Computed values

PrNi (Cmcm) by DFT (PBE) => average volume per atom 23 A^3/atom [measured: volume = 22.06 Å³/atom (diffraction)]
fcc calcium metal by DFT (PBE) => cell parameter a 5.526 Å [measured: a = 5.588 Å (fcc)]